compound	space group	functional	volume [Å³/atom]	experiment
K	Im-3m, cubic	r2SCAN+D3(BJ)	73.8	volume 71.77 Å³/atom (66 K, diffraction)